compound & space group & system & method & calculated VBM–CBM gap [eV] & expt. \\
\hline
ordered In0.25Al0.75P0.5As0.5 & Pmm2 & on the lattice of GaAl3P2As2 & HSE06@PBE & 1.7 & - \\
Zr2Ni & I4/mcm & +2.4% biaxial strain in the (001) plane, other dimensions held & LDA & 0.0 & unstrained Zr2Ni (I4/mcm): band gap = 0 eV (a metal, no gap) \\